Calculated properties

Within OFR2, Nb3TiSi2Sn2 (space group P-6m2) (remark: doubtful: it includes the strain energy of another functional's geometry) is found to have an E_f of -0.27 eV per atom.

Cu₅Pt₇ (space group P3m1) was studied in LDA, where its DOS within ~0.4 eV of EF equals 0.805 states/eV per atom.

hexagonal Ni₃N was studied in r2SCAN, where its bulk modulus equals 222 GPa.

Within r2SCAN, HfZrNbSb (space group I4/mmm) is found to have an E_f of -0.42 eV per atom.

Within r2SCAN+D3(BJ), 1T-NbSe₂ (space group P-3m1) (-1.2% uniaxial strain along [11-20]) is found to have a lattice constant a of 3.479 Å, a lattice constant c of 6.257 Å, a ρ of 6.400 g cm⁻³, a mean NN distance of 2.594 Å, a shortest Nb–X distance (X in the first shell) of 2.594 Å and a maximum distance from Nb to its first-shell neighbors of 2.599 Å. Experimentally, unstrained NbSe2 (CdI2 type, P-3m1) has a = 3.53, c = 6.29 Å (listed with 1050 C). Experimentally, unstrained NbSe2 (hexagonal, P63/mmc) has a density of 6.3 g/cm³ (298 K).

WPd₂NiGe₂ (space group P-4m2) was studied in rMS-RPBEl (remark: doubtful: it includes the strain energy of another functional's geometry), where its E_f equals -0.09 eV per atom.

Within GW (G0W0@r2SCAN), In2Ga5P6Sb (space group R3m) is found to have a calculated band gap Eg of 0.92 eV.

ordered RePtSe₂.₅Te₁.₅ (space group P3m1) was studied in r2SCAN+rVV10 (remark: doubtful), where its volume equals 23.1 Å³ per atom.

Within PBEsol, MgCdZn4Se6 (space group P3m1) is found to have a Debye characteristic temperature from elastic data of 240.4 K.

Within SCAN, IrCoAl₂ (space group P4/mmm) (+2% biaxial strain in the (001) plane) is found to have a DOS within ~0.2 eV of EF of 0.215 states/eV per atom, a ⟨vF⟩ of 6.420 10⁵ m/s, a spin polarization P close to the Fermi level of 25.60 % and a highest spin magnetic moment among all atomic sites of 0.658 μB.

Within PET-OMat-S (machine-learned potential), BaBiCuS2Se (space group Cmcm) (remark: without LO-TO splitting) is found to have a maximum zone-center phonon frequency (no LO-TO splitting) of 243 cm⁻¹.

Within r2SCAN, WTi₂Si₂C₅ (space group R3m) is found to have a volume of 12.0 Å³ per atom.

Within PBEsol, BeCu₄S₅ (space group R3m) (-0.5% biaxial strain in the (11-20) plane) is found to have a calculated band gap Eg of 0.00 eV.

Within HSE06, ordered Ge₀.₅Si₃.₅C (space group Imm2) is found to have a calculated band gap Eg of 0.00 eV.

NbZrW2C4 (space group P2/m) (on the lattice of HfZrW2C4) was studied in HISS, where its calculated band gap Eg equals 0.00 eV.

Within DD-r2SCANH, CO₂ (space group Pbcn) is found to have a calculated Eg (direct) of 11.94 eV.

Within SCAN, Mg₂FeH₆ (space group Fm-3m) is found to have a median photon energy of the optical transitions of 7.600 eV.

Ca₂CoO₃Br (space group P4/nmm) was studied in r2SCAN+D3(BJ), where its volume equals 14.5 Å³ per atom.

Within r2SCAN, TiMnPtIn (space group F-43m) (remark: doubtful) is found to have a magnetic moment of 0.73 μ_B/atom.

Within r2SCAN+rVV10, Cr₃Ir₁₃ (space group Amm2) is found to have a calculated band gap Eg of 0.00 eV.

Within r2SCAN, Au8In (space group I4/mmm) is found to have a calculated band gap Eg of 0.00 eV.

Within r2SCAN+rVV10, orthorhombic CsPbBr₃ is found to have a direction-averaged hole mass mh (harmonic mean) of 1.550 m₀. Measurements on it find a hole mass of 0.24 m_e (single crystal, angle-resolved photoelectron spectroscopy).

Within HSE06, Rb₂ReF₆ (space group P-3m1) is found to have a calculated band gap Eg of 4.15 eV.

Within HSE06, NiAs-type IrSn (-1.5% biaxial strain in the (11-20) plane) is found to have a DOS within ~0.2 eV of EF of 0.286 states/eV per atom, a ⟨vF⟩ of 10.32 10⁵ m/s, an E_strain of 6.179 meV atom⁻¹ and a mean in-plane stress σ∥ (positive = tensile) of -3.287 GPa.